Computed values

LaSc₂N₃ [P3̄m1], cell parameters taken from YSc₂N₃ / PBEsol / c44 158.1 GPa
IrCo₃GeSi₃ [R3] / PBE (remark: doubtful) / c44 87.55 GPa / polycrystalline Poisson's ratio ν (Hill average) 0.315 / isotropic aggregate VP 5.990 km/s / polycrystalline shear wave velocity 3.112 km/s / θD from the mean sound velocity 453.1 K
InGa₂Sb₃ [P3m1] / PBE (remark: doubtful) / c44 21.70 GPa / polycrystalline Poisson's ratio ν (Hill average) 0.273 / empirically estimated Vickers hardness 3.328 GPa / isotropic aggregate VP 3.640 km/s / polycrystalline shear wave velocity 2.034 km/s / θD from the mean sound velocity 211.9 K
ordered InTe₀.₅Se₀.₅ [R3m] / PBE+D3(BJ) / c44 10.17 GPa / polycrystalline Poisson's ratio ν (Hill average) 0.275
YAg [Pm-3m] / r²SCAN / c44 34.13 GPa / polycrystalline Poisson's ratio ν (Hill average) 0.326 / isotropic aggregate VP 4.000 km/s / polycrystalline shear wave velocity 2.034 km/s / θD from the mean sound velocity 235.9 K; vs experiment: C44 = 37.2 GPa (300 K, experiment quoted from Morris et al. 2004)
Sr₂SbF [P4/mmm] / SevenNet-0 (machine-learned potential) / c44 12.79 GPa / polycrystalline Poisson's ratio ν (Hill average) 0.298 / isotropic aggregate VP 3.599 km/s / polycrystalline shear wave velocity 1.931 km/s / θD from the mean sound velocity 206.6 K
HgBe₃S₄ [P3m1] / SevenNet-0 (machine-learned potential) / c44 27.01 GPa / polycrystalline Poisson's ratio ν (Hill average) 0.296 / isotropic aggregate VP 5.047 km/s / polycrystalline shear wave velocity 2.717 km/s / θD from the mean sound velocity 351.2 K
In₂AlBi₃ [P3m1] / MACE-MPA-0 (machine-learned potential) / c44 10.18 GPa
MgGeN₂ [P6̄m2] / PET-OMat-S (machine-learned potential) / c44 133.2 GPa
ordered HgSe₀.₂₅Te₀.₇₅ [P3m1] / PBE / c44 10.51 GPa / polycrystalline Poisson's ratio ν (Hill average) 0.343 / isotropic aggregate VP 2.642 km/s / polycrystalline shear wave velocity 1.292 km/s / θD from the mean sound velocity 131.6 K
Zr₅TiN₆ [P3̄m1] / SevenNet-l3i5 (machine-learned potential) / c44 149.1 GPa
ordered Sc₀.₅Ga₀.₅N [P3m1], at 5 GPa / PET-OMat-S (machine-learned potential) / c44 55.27 GPa / polycrystalline Poisson's ratio ν (Hill average) 0.344 / isotropic aggregate VP 7.194 km/s / polycrystalline shear wave velocity 3.509 km/s / θD from the mean sound velocity 501.7 K
Ti₃Ag [Pm3̄m] / r²SCAN / c44 6.46 GPa / polycrystalline Poisson's ratio ν (Hill average) 0.454 / isotropic aggregate VP 4.718 km/s / polycrystalline shear wave velocity 1.375 km/s / θD from the mean sound velocity 181.7 K
ScInGa₂O₆ [P3̄m1] / SevenNet-l3i5 (machine-learned potential) / c44 93.05 GPa / polycrystalline Poisson's ratio ν (Hill average) 0.310 / isotropic aggregate VP 6.931 km/s / polycrystalline shear wave velocity 3.635 km/s / θD from the mean sound velocity 534.0 K
Pb₂SnTiO₆ [I4mm] / MACE-MPA-0 (machine-learned potential) / c44 1.29 GPa / polycrystalline Poisson's ratio ν (Hill average) 0.393
CsCl-type YZn / PBEsol / c44 47.07 GPa / polycrystalline Poisson's ratio ν (Hill average) 0.277 / isotropic aggregate VP 4.381 km/s / polycrystalline shear wave velocity 2.434 km/s / θD from the mean sound velocity 288.8 K; vs experiment: C44 = 47.3 GPa (single crystal, single-crystal measurement), Debye temperature = 306.8 K (single crystal, from elastic constants, single-crystal elastic constants)
MnFeCo2 [P4/mmm] / PET-OMat-S (machine-learned potential) / c44 115.4 GPa / polycrystalline Poisson's ratio ν (Hill average) 0.262 / isotropic aggregate VP 5.872 km/s / polycrystalline shear wave velocity 3.335 km/s / θD from the mean sound velocity 486.0 K
PbSi₇C₈ [P3m1] / PET-OMat-S (machine-learned potential) / c44 113.7 GPa / polycrystalline Poisson's ratio ν (Hill average) 0.187 / isotropic aggregate VP 9.062 km/s / polycrystalline shear wave velocity 5.625 km/s / θD from the mean sound velocity 821.0 K
rhombohedral Sb2Se3 [R-3m] / PET-MAD-S 1.6+D3(BJ) (machine-learned potential) / c44 23.95 GPa
HgZnS2 [P63mc] / Stillinger-Weber (force field) / c44 23.27 GPa / polycrystalline Poisson's ratio ν (Hill average) 0.353 / isotropic aggregate VP 4.502 km/s / polycrystalline shear wave velocity 2.145 km/s / θD from the mean sound velocity 255.1 K
In₃As₂P [P3m1] / PBEsol (remark: doubtful) / c44 23.63 GPa / polycrystalline Poisson's ratio ν (Hill average) 0.312 / empirically estimated Vickers hardness 3.822 GPa / isotropic aggregate VP 4.172 km/s / polycrystalline shear wave velocity 2.180 km/s / θD from the mean sound velocity 241.1 K
Sn2SeTe [P4/mmm], at 1.5 GPa / LDA / c44 16.81 GPa / polycrystalline Poisson's ratio ν (Hill average) 0.267 / isotropic aggregate VP 3.924 km/s / polycrystalline shear wave velocity 2.213 km/s / θD from the mean sound velocity 243.0 K
Ta₂NbN₃ [P6̄] / MACE-MPA-0 (machine-learned potential) / c44 96.04 GPa
Cs₄SnGeBr₁₂ [R3̄m] / SevenNet-0 (machine-learned potential) / c44 2.35 GPa
SbPbPO₆ [P312] / MACE-MPA-0 (machine-learned potential) / c44 38.18 GPa / polycrystalline Poisson's ratio ν (Hill average) 0.292 / isotropic aggregate VP 5.279 km/s / polycrystalline shear wave velocity 2.860 km/s / θD from the mean sound velocity 400.3 K
TaW₂N₃ [P3̄m1] / SevenNet-l3i5 (machine-learned potential) / c44 42.27 GPa / polycrystalline Poisson's ratio ν (Hill average) 0.365 / isotropic aggregate VP 4.635 km/s / polycrystalline shear wave velocity 2.138 km/s / θD from the mean sound velocity 331.0 K
PbSnS₂ [P4/mmm], cell parameters taken from PbSnSe₂ / PET-OMat-S (machine-learned potential) / c44 18.34 GPa / polycrystalline Poisson's ratio ν (Hill average) 0.234 / isotropic aggregate VP 3.420 km/s / polycrystalline shear wave velocity 2.015 km/s / θD from the mean sound velocity 216.5 K
bcc Ta / vdW-DF-cx / c44 81.36 GPa; vs experiment: C44 = 82.5 GPa (single crystal, 293 K, adiabatic)
MgIn₂GeO₆ [P6̄m2] / MACE-MPA-0 (machine-learned potential) / c44 70.27 GPa / polycrystalline Poisson's ratio ν (Hill average) 0.346 / isotropic aggregate VP 5.965 km/s / polycrystalline shear wave velocity 2.897 km/s / θD from the mean sound velocity 419.6 K
Ga₄TeSeS₂ [P3m1] / MACE-MPA-0+D3(BJ) (machine-learned potential) / c44 10.25 GPa
Ga3PAs2 [I-4m2], on the lattice of In3PAs2 / PBE (remark: doubtful) / c44 29.60 GPa / polycrystalline Poisson's ratio ν (Hill average) -0.020 / isotropic aggregate VP 3.783 km/s / polycrystalline shear wave velocity 2.701 km/s / θD from the mean sound velocity 284.9 K
ScAl2InO6 [R3] / MACE-MPA-0 (machine-learned potential) / c44 92.41 GPa / polycrystalline Poisson's ratio ν (Hill average) 0.261 / isotropic aggregate VP 7.734 km/s / polycrystalline shear wave velocity 4.401 km/s / θD from the mean sound velocity 669.4 K